DFT results

MACE-MPA-0 (machine-learned potential) run on orthorhombic Al4Ni5Ti3 (space group Pmm2, #25) (remark: doubtful: it relaxed to a cell whose proportions differ from the given one's by over 8%) finished: volume = 13.3 Å³/atom
PET-OMAD-S (machine-learned potential) run on AuNbN2 (space group R-3m) finished: volume = 13.0 Å³/atom
PET-OMat-S+D3(BJ) (machine-learned potential) run on rhombohedral Al2In4P3Sb2As (space group R3, #146), -1.5% isotropic strain within the (10-10) plane finished: volume = 26.4 Å³/atom
DFT-PBEsol run on orthorhombic NiRhMo2 (space group Pmmn, #59), +1.5% isotropic strain within the (001) plane finished: volume = 13.8 Å³/atom
CHGNet 0.3.0 (machine-learned potential) run on cubic Mn23C6 (space group Fm-3m, #225), 4.5 GPa finished: volume = 9.5 Å³/atom [observed: Mn23C6 (Fm-3m) at ambient pressure: volume = 10.25 Å³/atom (298 K, diffraction)]
HISS run on RhPt3 (space group Pm-3m), +1.2% biaxial strain in the (001) plane finished: volume = 14.6 Å³/atom
MS1 run on rhombohedral CsICl6 (space group R-3, #148) finished: volume = 34.0 Å³/atom
HSE06+D3 run on C6H4ClNO2 (space group P-1), at 4.5 GPa finished: volume = 9.2 Å³/atom [observed: C6H4ClNO2 (P-1) at ambient pressure: volume = 11.04 Å³/atom (90 K, diffraction)]
DFT-PBEsol run on orthorhombic ReV (space group Imma, #74) finished: volume = 13.6 Å³/atom
PET-OMat-S+D3(BJ) (machine-learned potential) run on K2LiAg3V2O8 (space group P-4) finished: volume = 14.7 Å³/atom
PET-OMat-S (machine-learned potential) run on orthorhombic CoIr2Cr (space group Pmmn, #59) finished: volume = 12.7 Å³/atom
DFT-r2SCAN run on cubic perovskite FeLaO3 finished: volume = 11.7 Å³/atom [observed: FeLaO3 (Pnma): volume = 12.14 Å³/atom (275 K, diffraction)]
DFT-PBEsol run on orthorhombic GaCu2Ni3 (space group Cmmm, #65) finished: volume = 11.1 Å³/atom
SG4 run on tetragonal Hg2GeSiP4 (space group I-4, #82) finished: volume = 21.3 Å³/atom
DFT-PBEsol run on tetragonal Al4In2P3Sb3 (space group P-4m2, #115) finished: volume = 26.1 Å³/atom
DFT-PBEsol run on orthorhombic Al5Pt3Ti (space group Imm2, #44), +3% uniaxial deformation along [100] finished: volume = 17.5 Å³/atom